| Crystal | Symmetry | Case | Theory | Remark | Result | observed |
|---|---|---|---|---|---|---|
| YOS | Cmce, #64 | - | r2SCAN meta-GGA | - | mean on site force constant (Y) 202 N/m; mean on site force constant (O) 170 N/m; mean on site force constant (S) 141 N/m | - |
| Na2S5 | Pnma, #62 | at 300 K | r2SCAN meta-GGA | - | lattice thermal conductivity within one 100 nm grain (a) 0.77 W/(m K); lattice thermal conductivity within one 100 nm grain (b) 0.74 W/(m K); lattice thermal conductivity within one 100 nm grain (c) 0.79 W/(m K) | - |
| MgBeSi2As4 | I-4 | - | HSE06 hybrid DFT | - | electronic permittivity 9.05; refractive index 3.01; birefringence 0.057; reflectance below the gap 0.251; electronic polarisability 29.4 Å³ per formula unit | - |
| SrBiS2F | P4/nmm, #129 | - | r²SCAN+rVV10 | has imaginary modes | most imaginary phonon frequency -70 cm-1; highest phonon frequency 389 cm-1; highest longitudinal phonon frequency at gamma 389 cm-1 | - |
| Dy2Cu(SO4)2(TeO3)2 | P-1, #2 | at 600 K | r2SCAN meta-GGA | - | frequency below which heat is carried in 100 nm grains (50%) 49 cm-1; frequency below which heat is carried in 100 nm grains (90%) 408 cm-1 | - |
| Ga8SbAs7 | F-43m | at 300 K | r2SCAN meta-GGA | - | cubic forces at classical thermal displacements percent of harmonic 16; four phonon percent of heat carrying phonons scattering 9 | - |
| NaYS2 | R-3m | electrons | HSE06+SOC | - | Seebeck coefficient at 900 K (doping 1e+18 per cm³) -680 μV/K; Seebeck coefficient at 900 K (doping 1e+19 per cm³) -482 μV/K; Seebeck coefficient at 900 K (doping 1e+20 per cm³) -287 μV/K; Seebeck coefficient at 900 K (doping 1e+21 per cm³) -118 μV/K | - |
| Cs2UO2Br4 | P21/c, #14 | - | r²SCAN+rVV10 | - | vibrational free energy (50 K) 27 meV/atom; vibrational free energy (100 K) 18 meV/atom; vibrational free energy (200 K) -13 meV/atom; vibrational free energy (298 K) -56 meV/atom; vibrational free energy (600 K) -227 meV/atom; vibrational free energy (1000 K) -514 meV/atom | - |
| Ag2ZnSiO4 | Pc, #7 | - | r2SCAN meta-GGA | - | static dielectric constant 9.5 | - |
| Sr6BiFe(BO3)6 | R-3, #148 | at 300 K | r²SCAN+U | - | frequency below which heat is carried (50%) 48 cm-1; frequency below which heat is carried (90%) 176 cm-1 | - |
| Cr(SO4)F | C2/c, #15 | - | r²SCAN+U | - | highest phonon frequency 1260 cm-1; highest longitudinal phonon frequency at gamma 1250 cm-1; mean phonon frequency 497 cm-1; Debye temperature of the mean phonon frequency 954 K; widest phonon gap 367 cm-1; zero point energy 92.5 meV/atom | - |
| diaspore (AlO(OH)) | Pnma, #62 | at 300 K | r2SCAN meta-GGA | - | lattice thermal conductivity 29 W/(m K); isotopically pure lattice thermal conductivity 29 W/(m K); lattice thermal conductivity in 100 nm grains 20 W/(m K); lattice thermal diffusivity 9.8 mm²/s; isochoric heat capacity 2.95 MJ/(m³ K); heat capacity weighted anharmonic linewidth percent of frequency 0.71 | AlO(OH) (Pmn21): thermal conductivity 10.9 W/(m K) (polycrystal, 295 K, time-domain thermoreflectance) |
| CaAu2F8 | P4/mcc, #124 | - | r2SCAN meta-GGA | - | static dielectric constant 4.3 | - |
| ordered Sc2Se0.5S2.5 | C2/m, #12 | conduction electrons | r²SCAN+SOC | The undoped crystal's own electrons and holes change the coefficient by 10 μV/K or more up to 10¹⁹ per cm³ at 600 K and up to 10¹⁹ at 900 K, and the second set's often at heavier doping and lower temperature too. Those values hang on the gap, and on giving electrons and holes the same relaxation time. r2SCAN usually makes a gap too narrow. HSE06 gives these bands a gap of 0.95 eV | highest power factor over relaxation time (300 K) 7.3 ×10¹⁰ W/(m K² s); highest power factor over relaxation time (600 K) 14 ×10¹⁰ W/(m K² s); highest power factor over relaxation time (900 K) 19 ×10¹⁰ W/(m K² s) | - |
| FeGeSbO6 | P42nm, #102 | - | r²SCAN+U and HSE06 | - | electronic permittivity 4.40; ionic permittivity 9.71; refractive index 2.10; birefringence 0.123; reflectance below the gap 0.126; electronic polarisability 11.9 Å³ per formula unit | - |
| Y2BeO4 | Pnma, #62 | - | r2SCAN meta-GGA | - | static dielectric constant 13.0 | - |